DFT (r2SCAN) gives L1₂-ordered Pt3Ag a volume of 15.6 Å³/atom. Experiment gives it a volume of 14.83 Å³/atom (diffraction).